Calculated properties

| Compound | Space group | experiment | Method | Result |
|---|---|---|---|---|
| MoFeSr2O6 | I4/m | - | r2SCAN meta-GGA | heat of formation -2.60 eV/atom |
| V3ScKO5 | P2/m | - | r2SCAN+U | largest atomic magnetic moment 2.19 μ_B; magnetization 0.00 T; energy gain of the FM state over the most stable alternative spin configuration -224 meV per magnetic atom |
| Sr3CoC3N3 | P6_3/m | - | HSE06 hybrid DFT | computed direct gap Eg^dir 2.03 eV |
| Co2LiO4 | Imma | - | r2SCAN+U | magnetic moment per atom 0.00 Bohr magnetons per atom |
| RhNbTi2 | Fm-3m | - | r2SCAN meta-GGA | heat of formation -0.38 eV/atom |
| In2AuCa | Cmcm | volume = 23.29 Å³/atom (diffraction) | r2SCAN meta-GGA | V/N 23.6 Å³/atom |
| Co2CeP2 | I4/mmm | - | r2SCAN meta-GGA | incompressibility 138 GPa |
| IrMn3H | P-4m2 | - | r2SCAN meta-GGA | magnetic moment per atom 0.00 Bohr magnetons per atom |